First-principles data

optB88-vdW predicts that Y6Co4NiPd [I4/mmm] (uniaxially strained by +2.4% along [100]) has a calculated bandgap of 0.00 eV.

HSE12 gives YHfB4 [P6/mmm] a calculated bandgap of 0.00 eV.

PBEsol gives MoRu2IrAl2 [I4mm] a calculated bandgap of 0.00 eV.

B3PW91 gives SnGe4Se4Te [R3m] (+1.5% equibiaxial strain in (0001)) a calculated bandgap of 1.09 eV.

evGW@r2SCAN predicts that BiSBr (bismuth sulfobromide) [P2_1/m] has a calculated bandgap of 2.63 eV. In experiments on BiSBr (Pnma), the optical gap is 1.96 eV (optical absorption).

HISS+SOC gives InBSb2 [P-4m2] (+1.6% uniaxial strain along [001]) a calculated bandgap of 0.00 eV.

M06-2X predicts that GaAlO3 [R3m] (P = 2 GPa) has a calculated bandgap of 8.13 eV. When GaAlO3 (alloy, R-3c) is measured, the band gap is 6.45 eV (film, XPS energy-loss onset).

evGW0@r2SCAN gives BaNb2O6 (barium metaniobate) [C2/m] a calculated bandgap of 5.73 eV. Experimentally, BaNb2O6 (C2221) has a band gap of 3.84 eV (powder, diffuse reflectance).

r2SCAN-L predicts that HfNb3CN3 [P3m1] has a calculated bandgap of 0.00 eV.

GW (G0W0 from HSE06) predicts that BaScAgS2Se [Cmcm] has a calculated bandgap of 2.42 eV.

HSE06 predicts that AgIn2AlF6 [Fm-3m] has a calculated bandgap of 3.91 eV.

PBE0 gives tetragonal barium metaplumbate (-2% equibiaxial strain in (100)) a calculated bandgap of 1.11 eV.

DD-r2SCANH predicts that NaIrS2 [P6_3/mmc] has a calculated bandgap of 1.82 eV.

PBEsol predicts that NiCu3 [Pm-3m] (constrained to the PtCu3 lattice) has a calculated bandgap of 0.00 eV. When unstrained Cu0.75Ni0.25 (alloy, Fm-3m) is measured, the band gap is 0 eV (metallic, no gap).

CAM-B3LYP predicts that Cs2RbInI4 [P2/m] has a calculated bandgap of 6.30 eV.

LDA predicts that TaRhNi4 [F-43m] has a calculated bandgap of 0.00 eV.

DD-r2SCANH predicts that α-GeSe [Pnma] (-1.5% biaxial strain in the (001) plane) has a calculated bandgap of 1.34 eV. Experiment gives unstrained GeSe (Pnma) a band gap of 1.0 eV (single crystal, optical absorption).

HSE06 gives TaRhCoCu [F-43m] a calculated bandgap of 0.00 eV.

PBEsol+DMFT predicts that Y2VAu3 [R-3m] has a calculated bandgap of 0.00 eV.

HSE06 predicts that SrNbNO2 [I4cm] (+0.5% uniaxial strain along [110]) has a calculated bandgap of 2.74 eV. Experiment gives unstrained SrNbNO2 (alloy, I4/mcm) a band gap of 1.9 eV (optical absorption edge).

HSE06 gives HfZrSi2 [Amm2] (on the lattice of HfZrGa2) a calculated bandgap of 0.00 eV.

HSE06 predicts that CaSnO3 (calcium stannate) [Imma] has a calculated bandgap of 3.92 eV. Measurements on CaSnO3 (perovskite, Pnma) find an optical gap of 4.44 eV.

rev-vdW-DF2 predicts that Na2CdSiS3Te [Cm] has a calculated bandgap of 1.19 eV.

PBEsol gives Cs2SeI4 [I4/mmm] (+2.4% equibiaxial strain in (001)) a calculated bandgap of 1.56 eV.